Calculated properties

compound, symmetry, theory, volume after relaxation with a machine learning potential [A^3/atom], formation energy ΔE_f with structures relaxed and evaluated by a machine-learned interatomic potential [eV per atom], machine-learned force field energy above the hull of competing phases at MLFF-optimised geometries [meV per atom], measured
TaSiSe, P4/nmm, "the learned potential PET-MAD, at its own relaxed structure and not DFT's", 18.52, -0.671, 25, -
La4C2F5, Immm, "the learned potential PET-MAD, at its own relaxed structure and not DFT's", 18.54, -2.811, 81, -
CaMg2Al20, P4/nmm, "the learned potential PET-MAD, at its own relaxed structure and not DFT's", 17.31, -0.016, 35, -
Al₂NaSbO₆, Cmcm, "the learned potential PET-MAD, at its own relaxed structure and not DFT's", 12.65, -2.458, 83, -
Hf2Tl2B, P-3m1, "the learned potential PET-MAD, at its own relaxed structure and not DFT's", 20.40, -0.292, 84, -
Sc3In3Nb2N4, P-3m1, "the learned potential PET-MAD, at its own relaxed structure and not DFT's", 14.65, -1.338, 65, -
Cu₅CaSb, P4/nmm, "the learned potential PET-MAD, at its own relaxed structure and not DFT's", 16.26, -0.235, 104, -
GaCo₂Ge₂, P3̄m1, "the learned potential PET-OMATPES, at its own relaxed structure and not DFT's", 13.37, -0.091, 44, -
RhSiTe, P3̄m1, "the learned potential PET-MAD, at its own relaxed structure and not DFT's", 20.69, -0.230, 355, -
HfCu2, I4/mmm, "the learned potential PET-MAD, at its own relaxed structure and not DFT's", 14.99, -0.134, 24, -
RhSe, R3̄m, "the learned potential PET-MAD, at its own relaxed structure and not DFT's", 19.35, -0.247, 187, RhSe (P63/mmc): volume 15.95 Å³/atom (diffraction)
IrPt2B2, P63/mmc, "the learned potential PET-MAD, at its own relaxed structure and not DFT's", 12.11, -0.209, 74, -
ScGeTe, P3̄m1, "the learned potential PET-MAD, at its own relaxed structure and not DFT's", 27.10, -0.817, 197, -